We ran MACE-MPA-0 (machine-learned potential) on NbNiGe in F-43m and found that its average volume per atom is 15.8 Å3/atom.

We ran PBEsol on Nb₃Au in P4/mmm and found that its average volume per atom is 17.3 Å3/atom. When Nb3Au (Pm-3n) is measured, the volume is 17.66 Å³/atom (diffraction).

When zinc monoxide in P6₃mc ((11-20)-plane biaxial strain: -0.5%) is calculated with PBEsol, the average volume per atom is 11.7 Å3/atom.

We ran HSE06 on A15 V₃Al (under uniaxial strain of -0.75% in the [110] direction) (remark: doubtful) and found that its average volume per atom is 13.5 Å3/atom.